Calculated properties

formula  symmetry  case  theory  volume [Å³ per atom]  expt.
2H-AlP  -  uniaxial strain ε = +1% along [11-20]  PBE  21  -
tetragonal perovskite KNbO3  -  +1.5% (001) biaxial strain  LDA  13  unstrained KNbO3 (P4mm): volume = 12.98 Å³/atom (diffraction)
SrSnHf2O6  P4/mmm  -  MACE-MPA-0 (machine-learned potential)  14  -
LiMg2Pt  Fm-3m  -  PBE  17  -